DFT-r2SCAN predicts that TmMn2Ge (space group Cmcm) has an atomic volume of 18 Å³/atom.
DFT-PBE predicts that IrPtCu2 (space group P4/mmm) has an atomic volume of 14 Å³/atom.
DFT-r2SCAN gives SmRhGe3 (space group I4mm) an atomic volume of 19 Å³/atom.
r2SCAN+U predicts that Mo18O49 (space group P2/m) has an atomic volume of 13 Å³/atom.
DFT-r2SCAN gives Pt3Au2Ga6Al4 (space group R-3m) an atomic volume of 18 Å³/atom.
DFT-r2SCAN gives MgFe2CrO6 (space group Ima2) an atomic volume of 11 Å³/atom.
DFT-r2SCAN predicts that NaTiO2 (space group Pmmn) has an atomic volume of 11 Å³/atom.
DFT-PBE predicts that YSc5Ga3 (space group P6322) has an atomic volume of 21 Å³/atom.
HSEsol gives LiAlTe2 (space group I-42d) an atomic volume of 29 Å³/atom.
DFT-r2SCAN gives LaAlCO (space group P4/nmm) an atomic volume of 15 Å³/atom.
DFT-r2SCAN predicts that Sr3FeRuO7 (space group I4mm) has an atomic volume of 13 Å³/atom.
DFT-r2SCAN gives AgIO3 (space group P212121) an atomic volume of 16 Å³/atom. In experiments on AgIO3 (Pca21), the volume is 15.94 Å³/atom (diffraction).
r2SCAN+U predicts that CePO4 (space group I-42m) has an atomic volume of 13 Å³/atom. As measured, CePO4 (P21/c) has a volume of 12.48 Å³/atom (diffraction).
DFT-r2SCAN gives W4NiSi3 (space group I4/mcm) an atomic volume of 14 Å³/atom.
DFT-r2SCAN gives ordered Ba0.5Sr0.5MoO3 (space group P4/mmm) an atomic volume of 13 Å³/atom.
DFT-r2SCAN predicts that La4Pt3Ge4 (space group Cm) has an atomic volume of 25 Å³/atom.